Simulation summary

Mn2S3 in R-3c, biaxially strained by -1% in the (0001) plane by GGA-PBEsol → atomic volume 14 Å3/atom
Si4Ge3Sn in Amm2, at 2 GPa by HSE → atomic volume 22 Å3/atom
CoPdAu2Sn4 in C2/m, -0.8% biaxial strain in the (100) plane by PBEsol+DMFT → largest paramagnetic-state d-shell local moment at long times 0.262 Bohr magnetons, maximum instantaneous local moment of a d shell 1.379 Bohr magnetons, mass enhancement factor 1.216
BaZn2As2 in P-3m1, +2% biaxial strain in the (0001) plane, other dimensions held by TPSSh → calculated E_gap 0.7 eV [experimental value: unstrained BaZn2As2 (tetragonal ThCr2Si2-type (beta), I4/mmm): band gap = 0.23 eV (ceramic, four-probe dc conductivity)]